DFT results

Calculations on zinc-blende ZnS (F4̄3m, cubic) (3 GPa) with PBE yield a mean atomic volume of 19.5 Å³/atom. Experiment gives ZnS (F-43m) at ambient pressure a volume of 19.78 Å³/atom (diffraction).
Calculations on corundum vanadium(III) oxide (R3̄c, rhombohedral) with PBEsol yield a mean atomic volume of 9.4 Å³/atom. As measured, it has a volume of 9.88 Å³/atom (diffraction).
Calculations on Ga₄As₃N (P4̄3m, cubic) with PET-OMat-S (machine-learned potential) yield a mean atomic volume of 20.2 Å³/atom.
Calculations on Al₄PAs₃ (Cm, monoclinic) with SevenNet-0 (machine-learned potential) yield a mean atomic volume of 22.8 Å³/atom.